Computed values

BLYP gives TiCrTa2O8 (Imm2) an average DOS within approximately ±0.4 eV of the Fermi level of 0.392 states/eV per atom, a near-E_F spin polarization of 15.11 % and a highest spin moment of any atom of 2.819 μB.
SevenNet-l3i5 (machine-learned potential) gives a neutral missing Ti atom (site 2 of 3) in trigonal Ti3VSi2C2 (P3m1) (32-atom supercell, elemental reference states) a formation energy of 4.33 eV.
rev-vdW-DF2 gives a neutral Cr vacancy in CrOBr (Pmmn) (24-atom cell) a net spin magnetic moment per cell of 18 μB and a highest spin moment of any atom of 2.608 μB.
revPBE predicts that a neutral N vacancy (site 3 of 4) in W5MoN6 (Pmm2) (24-atom cell, from the pure elements) (remark: doubtful: it includes the strain energy of another functional's geometry) has a formation energy of 0.13 eV.
WC gives a neutral P vacancy in zinc-blende InP (F-43m) (32-atom cell) (remark: doubtful) a net spin magnetic moment per cell of 0.333 μB and a highest spin moment of any atom of 0.013 μB.
PBEsol gives orthorhombic Sc2InN3 (Immm) (remark: doubtful) a hole effective mass m_h* harmonically averaged over directions of 0.589 m_0.
PBEsol predicts that half-Heusler TiPtGe (F-43m) has a unit cell dimension a of 5.920 Å. In experiments on it, a = 5.935 Å (powder, diffraction).
PBEsol predicts that rhombohedral InGaAl2O6 (R3) (remark: doubtful) has a hole effective mass m_h* harmonically averaged over directions of 1.905 m_0.
PBE predicts that tetragonal NaLaO2 (110) (I41/amd) (6.8 Å thick layer) has a valence band maximum below the vacuum level of 3.67 eV.
r2SCAN predicts that triclinic In5GaAs2P4 (P1) has a V/N of 25.6 Å³ per atom.
r2SCAN+D3(BJ) predicts that I replacing Se (site 2 of 2) in trigonal Al4TeSe2S (P3m1) (1 of 8 replaced) (remark: doubtful) has a net spin magnetic moment per cell of 1 μB.
AM05 gives the (001) surface of Hf3C2N (I4/mmm) (13.7 Å film) an E_surf of 2.04 J/m2.
PBE+D3(BJ) predicts that monoclinic HfTiCl8 (P2) has a calculated electronic band gap of 2.37 eV.
revTPSS gives the (100) surface of In2TeS (Pmn21) (8.4 Å film) a calculated smallest valence-to-conduction band gap at the same k-point of 1.275 eV.
r2SCAN+SOC predicts that orthorhombic Ru4IrCu3Al6 (Amm2) has an average DOS within approximately ±0.4 eV of the Fermi level of 0.450 states/eV per atom.
r2SCAN predicts that 4H-SiC (10-10) (10.7-Å-thick slab passivated with hydrogen) has an electron affinity χ of 2.24 eV.
HSE06@PBE gives trigonal AlBP2 (11-20) (P3m1) (7.0 Å thick layer) a valence band maximum below the vacuum level of 5.65 eV.
PBE predicts that orthorhombic SiGe (Iba2) has an average DOS within approximately ±0.4 eV of the Fermi level of 0.150 states/eV per atom and an enthalpy of mixing ΔH_mix with respect to pure Ia-3 silicon and Ia-3 germanium of 26.22 meV per atom.
revPBE predicts that the (11-20) surface of Hg2PBr (R3m) (8.6 Å film) has an E_surf of 0.10 J/m2.
PBE predicts that a neutral Ge antisite on the Si site (site 2 of 2) in orthorhombic GeSi3O8 (Immm) (calculated in a cell of 36 atoms) has a mean radial displacement of the defect's first coordination shell (positive outward) of 0.070 Å and a max. displacement of host atoms of 0.090 Å.
r2SCAN+D3(BJ) gives a two-dimensional structure of rhombohedral TlGaSeTe (R3m) (3 monolayers) an energy of cleavage of 0.40 J/m2.
PET-MAD-S 1.6+D3(BJ) (machine-learned potential) predicts that a two-dimensional structure of trigonal GeSSe (P3m1) (1 ML) has an energy of cleavage of 0.35 J/m2.
PBE+D3(BJ) predicts that triclinic Bi2Sb2SeTe5 (P-1) has a unit cell dimension a of 4.292 Å, a b-axis length of 7.420 Å and a unit-cell edge length c of 10.31 Å.
PBE gives rhombohedral InGa4Sb5 (11-20) (R3m) (6.7 Å thick layer) an electron affinity χ of 4.42 eV.